compound  space group  case  experiment  theory  remark  theoretical direct band gap [eV]
YAlPAs  R3m  -  -  HSE06@PBE  -  2.333
In$_2$GaAs$_3$  P3m1  -  -  hybrid DFT (HSE06)  -  0.429
Al$_2$PAs  R3m  +1% biaxial strain in the (0001) plane, other dimensions held  -  HSE06@PBE  -  2.871
Al$_2$TeSe  R3m  -  -  PBE+D3(BJ)  -  1.258
Cd$_2$SnGeO$_6$  R3  -  -  LAK  -  1.996
Hf4Sn2SiGeO16  Pmmm  +1% uniaxial strain along [010]  -  BLYP  -  1.916
AlBNSb  P$\bar{6}$m2  -  -  r2SCAN0  doubtful: the k-mesh, or the interpolation on it, may be too coarse  0.930
MgZnO$_2$  C2/m  -  MgZnO2 (alloy, P63mc): band gap = 4.5 eV (film)  HSE06@PBE  -  4.057
Cd$_2$SeTe  R3m  +2% biaxial strain in the (0001) plane  -  HSE06@PBE  -  0.785
Al$_2$GaP$_3$  Cc  +3% biaxial strain in the (001) plane, other dimensions held  -  HSE06@PBE  -  2.518
CdHgTe2  R3m  -  -  DFT (r2SCAN)  doubtful: the gap is so narrow that the bands may be crossed or inverted  0.136
TiSiN$_2$O  Cc  -1% uniaxial strain along [001]  -  PBE+rVV10L  -  2.522